Calculated properties

Q: What does HSE06@PBE give for monoclinic AlGaO3 (Cm) (uniaxial strain ε = +2% along [010])?
A: The computed minimum direct band gap is 4.713 eV.
In experiments on AlGaO3 (alloy, R-3c), the band gap is 6.45 eV (film, XPS energy-loss onset).

Task: estimate the DFT-PBEsol result for pyrochlore Bi2Sn2O7 (Fd-3m).
Answer: computed minimum direct band gap 2.907 eV

Q: What does DFT-HSE06 give for monoclinic NbTaO5 (P2/m)?
A: The computed minimum direct band gap is 3.456 eV.

Task: estimate the DFT (LDA) result for monoclinic AlBN2 (Cm) (at p = 4 GPa).
Answer: computed minimum direct band gap 2.428 eV